{"formula": "Pt", "sg": "R-3m", "measured": "Pt (Fm-3m): volume = 15.09 Å³/atom (diffraction)", "xc": "HSE12s", "average volume per atom [Å3/atom]": 15.2}